Simulation summary

| compound | symmetry | system | measured | functional | remark | result |
|---|---|---|---|---|---|---|
| Ti$_2$W$_5$ | C2/m, no. 12 | -0.8% uniaxial strain along [010] | - | r2SCAN | - | volume 15.9 Å³/atom |
| Sc4SeS3 | Cmmm | - | - | PET-OMAD-S (machine-learned potential) | without LO-TO splitting | highest zone-center phonon 370 cm-1 |
| ordered Hf$_{0.5}$Zr$_{0.5}$SnS$_4$ | C2/m, no. 12 | - | - | HSE06 | - | calculated band gap 1.21 eV |
| BaCaBiBr | R$\bar{3}$m, no. 166 | - | - | HSE06 | - | calculated smallest direct gap 2.464 eV; hole mass (harmonic mean over directions) 1.912 m_e |
| NbPtGe | Pnma, no. 62 | - | - | HSE12s+SOC | - | density of states within about 0.4 eV of the Fermi level 0.443 states/eV per atom |
| Ta$_2$Ir$_5$RuGe$_4$ | I4/mmm, no. 139 | +2.4% biaxial strain in the (001) plane | - | mBEEF | - | density of states within about 0.4 eV of the Fermi level 0.599 states/eV per atom |
| γ-MnS | P63mc | at 2 GPa | - | PBEsol | not the ground state | magnetic moment 2.39 μB/atom |
| ordered W$_{0.75}$Mo$_{0.25}$O$_3$ | Pmmm, no. 47 | -0.8% biaxial strain in the (010) plane | - | PBEsol | - | energy relative to the unstrained cell 2.690 meV/atom; mean in-plane stress, positive in tension -3.650 GPa |
| C$_{14}$H$_4$S$_{12}$ | P$\bar{1}$, no. 2 | at 6 GPa | - | DD-r2SCANH | - | calculated band gap 1.75 eV |
| InP$_3$N$_4$ | Cm, no. 8 | - | - | PBEsol | - | density of states within about 0.2 eV of the Fermi level 0.234 states/eV per atom |
| Zr$_2$FeZn$_3$ | P6$_3$/mmc, no. 194 | - | - | PBEsol | - | lowest optical phonon at the zone centre (negative if imaginary) 97.59 cm⁻¹ |
| CaB2Te4 | I4/m | - | - | r2SCAN | - | electron effective mass 0.48 m_e |
| L-LiTa$_3$O$_8$ | - | - | - | r2SCAN | doubtful: two programs disagree under PBEsol | electron effective mass 1.76 m_e |
| ordered LiIn$_{0.5}$Ga$_{0.5}$Se$_2$ | I$\bar{4}$2m, no. 121 | - | - | r2SCAN | - | volume 24.7 Å³/atom |
| Ti$_2$Co$_4$CuRh | P4/mmm, no. 123 | at 2.5 GPa | - | r2SCAN | doubtful | density of states within about 0.4 eV of the Fermi level 0.493 states/eV per atom; spin polarisation near the Fermi level -74.76 %; largest spin moment on one atom 1.780 μB |
| In2Al4As5Sb | P3m1 | - | - | PBEsol | - | calculated smallest direct gap 0.355 eV |
| TaMoN | P4/nmm | - | a = 3.081, c = 7.8 Å (diffraction) | r2SCAN | - | lattice constant a 3.081 Å; lattice constant c 7.829 Å; density 13.00 g/cm³; mean distance to the nearest neighbour 2.196 Å |
| TiVS$_4$ | P$\bar{3}$m1, no. 164 | on the lattice of HfVS4 | - | LDA | - | magnetic moment 0.14 μB/atom |
| ordered Zr$_{0.5}$Ti$_{1.5}$Pd$_2$InSb | C2, no. 5 | - | - | PET-OMat-S (machine-learned potential) | - | formation energy -0.56 eV/atom |
| cadmium fluoride | Pnma, no. 62 | +3% biaxial strain in the (010) plane, other dimensions held | - | SevenNet-l3i5+D3(BJ) (machine-learned potential) | - | energy relative to the unstrained cell 11.23 meV/atom; mean in-plane stress, positive in tension 4.361 GPa |
| Ti$_3$Ta$_2$N$_4$ | C2/m, no. 12 | at 4 GPa | - | HSE06 | - | volume 10.5 Å³/atom |
| Sc$_4$AsTeSe$_3$ | P1, no. 1 | Cm order | - | r2SCAN | - | calculated band gap 0.00 eV |
| BaLuTe2H | P4/mmm | on the lattice of BaLuTe2F | - | DD-PBE0 | - | calculated band gap 1.59 eV |
| Ca2NCl | R-3m | - | - | PBEsol | - | volume 18.5 Å³/atom |